Au5Sn [No. 155]; DFT (PBE); net spin moment 0.00 μB/atom
GaSb doped to 10^18.4 cm⁻³ with beryllium and grown at 450 °C with the anion chemical potential a fraction 0.55 of the way from the anion-poor to the anion-rich limit; r²SCAN (remark: in holes, at the solubility limit); log10 of the doping limit per cubic centimeter 20.18
LuSbZr [No. 139]; r²SCAN+rVV10; D_calc 8.93 g/cm3; formation energy ΔEcp relative to the most competing phases 11 meV atom⁻¹; cohesive energy (E_coh) 5.32 eV atom⁻¹; DOS(EF) 0.89 per eV per atom
ILaSi [No. 164]; vdW-DF3-opt2; interlayer sliding barrier 1.46 meV/Å^2; sliding energy barrier (higher value if there are two interlayer gaps) 1.46 meV/Å^2
Pb2ScTaO6 [R3], (11-20) surface; r2SCAN meta-GGA; semilocal IP 5.84 eV; depth of the conduction band minimum below the vacuum level in semilocal DFT 2.31 eV
AlOF [Pmn21]; r2SCAN meta-GGA; G-modulus 68 GPa; Young's modulus 176 GPa
CsGa2LiPt3 [No. 115]; DFT (PBE); net spin moment 0.00 μB/atom
BPt2 [No. 194], (10-11) surface; r²SCAN+rVV10; work function Φ 5.31 eV
Nb4NiSiSn2 [No. 140]; r2SCAN meta-GGA; D_calc 8.42 g/cm3; formation energy ΔEcp relative to the most competing phases 20 meV atom⁻¹; cohesive energy (E_coh) 5.60 eV atom⁻¹; DOS(EF) 0.40 per eV per atom
Tl knocked out of GaAs at +2.5% strain; PBEsol Born-Oppenheimer dynamics with relativistic knock-on kinematics; knock-on threshold electron energy 465 keV
Al3BO6 [No. 62], H_i; BEEF-vdW; binding energy Eb of one inserted H atom -3.89 eV; ΔV_rel(H_i) 3.6 Å3; change in total magnetic moment of the cell on adding one H atom 1 μB
LiTh2Te3 [R3m]; r²SCAN+rVV10; D_calc 7.40 g/cm3; cohesive energy (E_coh) 4.89 eV atom⁻¹; DOS(EF) 0.426 per eV per atom
Pt on 2-plane ZnS on GaP(110); DFT (PBEsol); work of separation per unit area 1.06 J/m²; pinning factor S 0.23
AcAlAu [No. 62]; r2SCAN meta-GGA; computed energy gap 0.00 eV
BCCe2N [No. 63], (010) surface; r²SCAN+rVV10; work function Φ 1.83 eV
CaCl4Na2 [No. 55]; DFT (PBEsol); computed direct band gap 5.07 eV
Th2InGe2 [P4/mbm]; r2SCAN meta-GGA; E_form -0.64 eV atom⁻¹
TlYTe4 [P4/nbm], face: (0 0 1); r²SCAN+rVV10; Wulff-averaged surface energy 0.41 J/m²; area fraction of the dominant facet family in the Wulff shape 37 %; flatness of the crystal's equilibrium form 1.55; elongation of the equilibrium morphology 1; equilibrium crystal shape (ECS) sphericity Ψ 0.89; formation energy of a 5 nm nanoparticle -0.708 eV atom⁻¹
caesium hexachlorogermanate [No. 225], (111) surface; r²SCAN+rVV10; EA (slab functional) 4.28 eV; ionization potential (same functional as the slab calculation) 6.80 eV
Cu3KS2 [No. 12], element: Cu, temperature: 600, vacancies: 0; PET-MAD, by classical dynamics; activation energy for Cu diffusion in the perfect crystal from MD with a universal potential 0.62 eV
LiS4Ti2 [No. 156]; r²SCAN+rVV10; E_form -1.60 eV atom⁻¹
Cd2S4Sn [No. 82]; HSE06+D3; net spin moment 0.00 μB/atom
RbPbBiF6 [Cmcm]; r2SCAN meta-GGA; volume 17.5 A^3/atom
Pd2SrY [No. 59]; DFT-LDA; net spin moment 0.00 μB/atom
Pd5Y3 [No. 63], H_i; r2SCAN meta-GGA; binding energy Eb of one inserted H atom 0.09 eV; ΔV_rel(H_i) 3.2 Å3; change in total magnetic moment of the cell on adding one H atom 0.00 μB
Hf2N2Po [No. 164], (0001) surface; r²SCAN+rVV10; work function Φ 4.47 eV
cation-first In4PAs3/AlGa3As4 interface with AlGa3As4 under +0.5% strain; DFT (PBEsol); absolute barrier strain 5.68 %
K4P2Zn [No. 166]; HSE06 hybrid DFT; computed energy gap 1.70 eV
Al2Au2Ba3 [No. 71]; r2SCAN meta-GGA; net spin moment 0.00 μB/atom
NaYS2 [R-3m]; r2SCAN meta-GGA; volume 22.6 A^3/atom; vs experimental value: volume = 22.49 Å³/atom (302 K, diffraction)
Ba2CuFeO5 [No. 26]; r²SCAN+U; E_form -2.05 eV atom⁻¹
AgBaP [No. 194], (0001) surface; DFT (PBE); specific surface energy 0.70 J/m²